First-principles data

Within r2SCAN, barium gold silicide (BaAu₃Si) (P4/nmm, tetragonal) is found to have a bulk modulus of 79 GPa.
TaOs₂ intermetallic (Cmcm, orthorhombic) was studied in r2SCAN, where its net magnetic moment equals 0.0 μB/atom.
Within r2SCAN, cesium zinc sulfide (Cs₂Zn₃S₄) (Ibam, orthorhombic) is found to have a density of 4.23 g/cm³, an energy above competing phases of -35 meV/atom and a cohesive energy of 3.13 eV/atom. Measurements on Cs2Zn3S4 (Ibam) find a density of 4.22 g/cm³ (Cs2Mn3S4 type, directly measured density).
Within r2SCAN+rVV10, the (0001) surface of mercury palladium telluride (HgPd₂Te₃) (P-3m1, trigonal) is found to have a work function of 5.0 eV.
Within the bands' velocities (r2SCAN, with PBEsol's spin-orbit correction), tantalum germanide (Ta₅Ge₃) (I4/mcm, tetragonal) is found to have a plasma energy in r2SCAN, with any correction for spin-orbit coupling of 3.59 eV.
Within AMSET without the carriers' screening of phonons (r2SCAN's bands fitted to HSE06's, with spin-orbit coupling), CdZn₄Se₄S (Imm2, orthorhombic) is found to have a mobility of electrons at 600 K by AMSET of 127 cm²/(V s), a peak power factor with electrons at 600 K by AMSET of 4.1 μW/(cm K²), a Seebeck coefficient with 10¹⁹ electrons per cm³ at 600 K by AMSET of -160 μV/K, a peak figure of merit with electrons at 600 K for an assumed lattice of 0.20, a mobility of electrons at 600 K by AMSET along the second-best axis of 128 cm²/(V s) and a rate at which polar phonons scatter electrons in the pure crystal at 600 K of 85.4 per ps.
Within derived from AMSET without the carriers' screening of phonons (r2SCAN's bands fitted to HSE06's, with spin-orbit coupling), and from the phonons' Boltzmann equation (r2SCAN+rVV10), CdAlSbSe (R3m) is found to have a peak figure of merit with holes at 600 K for the lattice scaled from 300 K of 0.103.
CuGaSiSe₄ (I-4, tetragonal) (temperature: 300, mass of: Cu, mass: 200.6) was studied in Boltzmann equation in r2SCAN, with Cu's mass set to 200.6, where its share of the lattice thermal conductivity that is tunnelling between modes at 300 K by the Boltzmann equation in r2SCAN, with one element's mass changed equals 1.82 %, its share of the heat-carrying phonons' scattering that is by four-phonon collisions at 300 K by the Boltzmann equation in r2SCAN, with one element's mass changed equals 9.6 %, its free path beyond which half of the heat is carried at 300 K by the Boltzmann equation in r2SCAN, with one element's mass changed equals 206.7 nm, its lattice thermal conductivity along a at 300 K by the Boltzmann equation in r2SCAN, with one element's mass changed equals 3.76 W/(m K), its lattice thermal conductivity along b at 300 K by the Boltzmann equation in r2SCAN, with one element's mass changed equals 3.76 W/(m K) and its lattice thermal conductivity along c at 300 K by the Boltzmann equation in r2SCAN, with one element's mass changed equals 4.43 W/(m K).
Within r2SCAN+rVV10, barium bismuth oxide (Ba₅Bi₃O) (I4/mcm, tetragonal) is found to have a formation energy of -1.6 eV/atom.
Within PBE0, Ca4IrO6 (R-3c) (remark: the magnetic order is undecided) is found to have a largest atomic moment of 0.50 μB, a magnetisation of 0.08 T and a lead of parallel spins over the best other order of -1 meV per magnetic atom. In the lab, it shows an ordered moment of 0.42 μB (for Ir, taking the moments' arrangement from a calculation, at 4 K, by neutron diffraction, on a powder).
Y₂Bi intermetallic (I4/mmm, tetragonal) was studied in r2SCAN+rVV10, where its formation energy equals -0.8 eV/atom.
Within r2SCAN+rVV10, ordered Ga₀.₅Al₀.₅Sb (P-4m2, tetragonal) is found to have a lattice thermal conductivity in its best direction at 300 K by the Boltzmann equation in r2SCAN of 43.34 W/(m K).
copper manganese vanadium oxide (CuMnVO₄) (Cmcm, orthorhombic) was studied in Boltzmann equation in r2SCAN+U, where its mean width of the phonons, as a share of their frequency, at 300 K by the Boltzmann equation in r2SCAN+U equals 14.44 %.
hafnium zinc nitride (Hf₃Zn₃N) (Fd-3m, cubic) was studied in r2SCAN, where its formation energy equals -0.8 eV/atom.
Within r2SCAN+rVV10, NaGeSbO₅ (C2/c, monoclinic) is found to have a density of 5.05 g/cm³, an energy above competing phases of -1 meV/atom and a cohesive energy of 4.62 eV/atom.
Within r2SCAN+rVV10, gallium bismuth arsenide (Ga₂BiAs) (P-4m2, tetragonal) (remark: only rough, in a semimetal) is found to have a ratio of the second-greatest to the greatest of the three principal plasma energies of 1.